formula & space group & case & observed & method & cell volume per atom [Å^3/atom] \\
\hline
TaW$_{2}$Pd & P4/mmm, tetragonal & - & - & r²SCAN & 16.1 \\
TaNiB$_{2}$ & Cmcm, orthorhombic & - & TaNiB2 (Pnma): volume = 9.58 Å³/atom (diffraction) & GGA-PBEsol & 9.3 \\
Bi16Ge2Si10O47(O2) & P1 & - & - & HSE & 14.8 \\
CaCuAl & Imma, orthorhombic & - & - & r²SCAN & 18.9 \\
Pd$_{3}$Te$_{2}$ & Ibam, orthorhombic & no spin & - & r²SCAN & 20.0 \\
MgAl3SnN5 & I-4 & - & - & r²SCAN & 11.7 \\
NaLiCuPO$_{4}$ & P6$_{2}$, hexagonal & - & - & HSE & 13.2 \\
iron(II) nitrate (Fe(NO$_{3}$)$_{2}$) & C2/c, monoclinic & - & - & r²SCAN+U+rVV10 & 11.4 \\
CoPSe & Pbca & - & - & r²SCAN & 14.7 \\
KTiO(OH)3 & R3 & - & - & HSE & 13.9 \\
Ba$_{4}$Y$_{2}$Cu$_{5}$FeO$_{14}$ & Cmmm, orthorhombic & - & - & r²SCAN & 13.3 \\
Nb$_{2}$N$_{3}$ & P$\bar{4}$m2, tetragonal & - & - & r²SCAN & 10.3 \\
copper monotelluride (CuTe) & P3m1, trigonal & - & CuTe (Pmmn): volume = 22.45 Å³/atom (diffraction) & r²SCAN+rVV10 & 23.3 \\
Cu$_{3}$Mn$_{2}$TaO$_{6}$ & C2/m, monoclinic & - & - & HSE & 12.8 \\
Ni$_{13}$Pd$_{3}$B & R$\bar{3}$m, rhombohedral & - & - & r²SCAN & 11.2 \\
RaCd$_{2}$As$_{2}$ & Pnma, orthorhombic & - & - & r²SCAN+rVV10 & 27.7 \\